DFT results

When Pt3ZnNi2 intermetallic (space group No. 12) is calculated with DFT (PBE), the net magnetic moment is 0.29 μB/atom.

When Ni4MnAl3 intermetallic (space group No. 229) is calculated with WC (remark: not the ground state), the net magnetic moment is 0.48 μB/atom.

When the (110) surface plane of tetrataenite (FeNi) (7.0 Å thin film) is calculated with DFT (LDA), the net magnetic moment is 1.64 μB/atom.

We ran DFT (PBE) on orthorhombic CoTe2(001) (space group No. 58) (7.8 Å thin film) (remark: doubtful) and found that its net magnetic moment is 0.03 μB/atom.

When the (111) surface plane of CoCu3 intermetallic (space group No. 221) (4.1 Å thin film) is calculated with DFT (PBEsol), the net magnetic moment is 0.43 μB/atom.

We ran WC on the (100) surface of FeCoNi (space group I4mm) (6.1 Å film) and found that its net magnetic moment is 1.74 μB/atom.

We ran DFT (PBEsol) on a (101)-oriented film of barium manganese phosphide (BaMn2P2) (≈11 Å thick, P → Sb substitution at the outermost P sites) and found that its net magnetic moment is 0.70 μB/atom.

We ran optB88-vdW on Hf2MoWFe8 intermetallic (space group No. 156) (remark: doubtful) and found that its net magnetic moment is 0.18 μB/atom.

When TlNiFeTeS (space group No. 20) is calculated with RPBE (remark: not the ground state), the net magnetic moment is 0.43 μB/atom.

When monoclinic Cr3Se4 is calculated with RPBE, the net magnetic moment is 1.43 μB/atom.

When vanadium niobium oxide (VNbO4) (space group No. 51) is calculated with DFT (PBEsol), the net magnetic moment is 0.33 μB/atom.

We ran DFT (LDA) on L10 NiCo(110) (5.1 Å thin film) and found that its net magnetic moment is 1.24 μB/atom.

We ran WC on Ir3Ni2PtCu3 intermetallic (space group No. 157) and found that its net magnetic moment is 0.21 μB/atom.

Experimentally, Co (Fm-3m) has a saturation moment per atom of 1.7 μB (close-packed cubic). When Co (space group No. 225) is calculated with RPBE, the net magnetic moment is 1.59 μB/atom.

Experiment gives Fe0.6Ni0.4 (alloy, Fm-3m) a saturation moment per atom of 1.8 μB (experimental value quoted from Swartzendruber et al.). We ran DFT (PBEsol) on Fe3Ni2 intermetallic (space group No. 12) and found that its net magnetic moment is 1.74 μB/atom.

We ran DFT (r2SCAN) on cobalt molybdenum silicide (CoMoSi4) (space group No. 65) and found that its net magnetic moment is 0.33 μB/atom.